Simulation summary

hexagonal Li3P (P63/mmc) by LDA -> hole conductivity effective mass (directional harmonic mean) 0.657 m_0
YC2 (P6/mmm) by PET-OMat-S (machine-learned potential) -> atomic volume 10.1 Å³ per atom [expt.: YC2 (I4/mmm): volume = 13.95 Å³/atom (diffraction)]
yttrium nickel borocarbide (YNi₂B₂C) (I4/mmm) by WC -> average DOS within approximately ±0.2 eV of the Fermi level 0.464 states/eV per atom
ordered Ge₀.₂₅Si₀.₇₅ (P-4m2), shear strain of +3% between the [110] and [001] directions by PET-MAD-S 1.6 (machine-learned potential) -> total energy per atom referenced to zero strain 3.551 meV atom⁻¹, shear stress σs 1.878 GPa
HfWVC₂ (R3m) by r2SCAN -> ab-plane ρ × λ 15.66 10⁻¹⁶ Ω m², c-axis resistivity–mean free path product 15.67 10⁻¹⁶ Ω m², isotropic Poisson ratio (VRH) 0.240, aggregate compressional wave velocity VP 6.164 km/s, transverse sound velocity vt of the polycrystalline aggregate 3.605 km/s, Debye temperature from elastic wave velocities 519.8 K
antifluorite disodium selenide by PBE0@PBE -> computed band gap 3.62 eV
indium(III) phosphide (InP), biaxially strained by +1.5% in the (001) plane by PET-OMat-S+D3(BJ) (machine-learned potential) -> total energy per atom referenced to zero strain 2.759 meV atom⁻¹, average in-plane normal stress (+ tensile, − compressive) 1.154 GPa
ceria (CeO2) (Fm-3m), +2.25% biaxial strain in the (001) plane, other dimensions held by HSE06 -> computed band gap 3.26 eV [expt.: unstrained CeO2 (Fm-3m): band gap = 3.2 eV (approximate value)]